[HSE06+D3] C5H3BrOS [P21/c]: lattice constant a = 4.325 Å, lattice constant b = 8.409 Å, lattice constant c = 17.21 Å, density = 2.028 g/cm³, mean distance to the nearest neighbour = 1.279 Å, β of the conventional cell = 91.37 ° [experiment: a = 4.117, b = 8.493, c = 17.163 Å (single crystal, 100 K, single-crystal diffraction, on the paper's own axes)]
[LDA] B1 PuSb, +2.25% (001) biaxial strain: magnetic moment = 2.51 μB/atom [experiment: unstrained PuSb (Fm-3m): saturation moment per atom = 0.34 μB (single crystal, 5 K, SQUID magnetization)]
[SCAN] CdMnS2 [Cm]: electron effective mass = 0.26 m_e
[r2SCAN] MgMn2Rh3 [P4/mmm]: magnetic moment = 1.35 μB/atom
[r2SCAN+D3(BJ)-ATM] monoclinic benzene (C6H6), +1.5% (001) biaxial strain (remark: doubtful): hole mass (harmonic mean over directions) = 2.602 m_e
[LDA] Cu6SbSn [P-6m2] (remark: doubtful: it includes the strain energy of another functional's geometry): formation energy = 0.04 eV/atom
[rVV10] C12H16Cl2AuN4O2 [P-1], +1.6% (001) biaxial strain: volume = 10.2 Å³/atom
[PBEsol] Ta2NbIr3Ga3 [Amm2]: volume = 15.3 Å³/atom